UAuBi2 (P4/nmm): calculated and measured properties

### Net moment
| source | value | notes |
|---|---|---|
| r2SCAN | 0 μB/atom | calculated |
| lab | 0.3125 μB | saturation moment per atom, 1.8 K, spontaneous magnetization along the easy axis |